According to PBEsol, ordered Si0.125Ge0.875N2 [R-3] has a formation energy from the elements of -0.05 eV/atom.
At the M05-2X level, ZnP2 [Pna21] (at 5 GPa) shows a calculated smallest direct gap of 4.570 eV. Experiment gives ZnP2 (P41212) at ambient pressure a smallest direct gap of 2.46 eV (optical spectra).
According to r²SCAN, Y2Zn2Pb [P4/mbm] has a density of 7.385 g cm⁻³, a nearest-neighbor distance averaged over all atoms of 2.789 Å, a cell length a of 7.191 Å, a cell parameter along the c axis of 4.486 Å and an average Pb-site bond length (4 nearest neighbors) of 2.862 Å.
At the PBEsol level, Ti6GaSi [P-6m2] shows a formation energy from the elements of -0.44 eV/atom.
At the rSCAN level, ordered Ta0.5Nb0.5W [Pmmm] (remark: doubtful: it includes the strain energy of another functional's geometry) shows a formation energy from the elements of -0.05 eV/atom.
According to PET-OMat-S (machine-learned potential), WV3O8 [Cmmm] has a lowest Γ-point phonon frequency excluding acoustic modes (imaginary reported as negative) of -741.5 cm-1.
According to PBEsol, ZrPt2Ni [I4/mmm] has an average volume per atom of 15.1 A^3/atom.
At the HSE06+D3(BJ) level, C4H4TlI3N2 [P-1] (uniaxial [010] strain of +0.75%) shows an average volume per atom of 20.1 A^3/atom.
At the WC level, TiVN2 [C2/m] (uniaxial [001] strain of +1.5%) shows an average volume per atom of 9.1 A^3/atom.
At the MACE-MPA-0 (machine-learned potential) level, Chevrel-phase NpMo6Se8 (biaxially strained by +1% in the (0001) plane) shows an average volume per atom of 21.0 A^3/atom.
According to PBEsol+DMFT, Cr2VNb2N5 [P-1] (P-1 order) has a maximum dynamically screened moment of a d shell in the paramagnetic state of 2.656 μ_B and a maximum equal-time d-shell moment of 2.921 μ_B.
At the PET-OMat-S (machine-learned potential) level, Be4CdSe2Te3 [R3m] shows a lowest Γ-point phonon frequency excluding acoustic modes (imaginary reported as negative) of 35.22 cm-1.
According to rev-vdW-DF2, rhenium ditelluride (ReTe2) [P-6m2] (constrained to the WTe2 lattice) has a nearest-neighbor distance averaged over all atoms of 2.702 Å and an average Re-site bond length (6 nearest neighbors) of 2.702 Å.
At the SCAN level, ZnNi2Br6 [P-31m] shows a largest on-site spin moment of 1.546 μ_B.
At the MACE-MPA-0 (machine-learned potential) level, SnGe11Si2 [R3m] (pressure: 4 GPa) shows an average volume per atom of 22.5 A^3/atom.
At the r2SCAN+D3(BJ) level, C4H6O2S2 [P-1] (pressure: 1.5 GPa) shows an average volume per atom of 9.6 A^3/atom. As measured, C4H6O2S2 (P-1) at ambient pressure has a volume of 10.92 Å³/atom (153 K, diffraction).